Simulation summary

compound & space group & case & theory & magnetic moment [μB/atom] & measured \\
\hline
Cu4 Hg5 Mn1 & P4/mmm & (001) plane strained biaxially by -2.4% & r2SCAN+SOC & 0.4 & - \\
Fe1 Ni2 & P-3m1 & - & WC & 1.3 & Fe1 Ni2 (alloy, Fm-3m): saturation moment per atom 1.444 μB (2 K, SQUID) \\
Al4 Co1 Ir2 Ni1 & P4mm & - & HSE12 & 0.2 & - \\
Ni1 O4 Sr2 & I4/mmm & collinear AFM, moments changing sign from one (101) plane to the next & GGA-PBEsol & 0.0 & - \\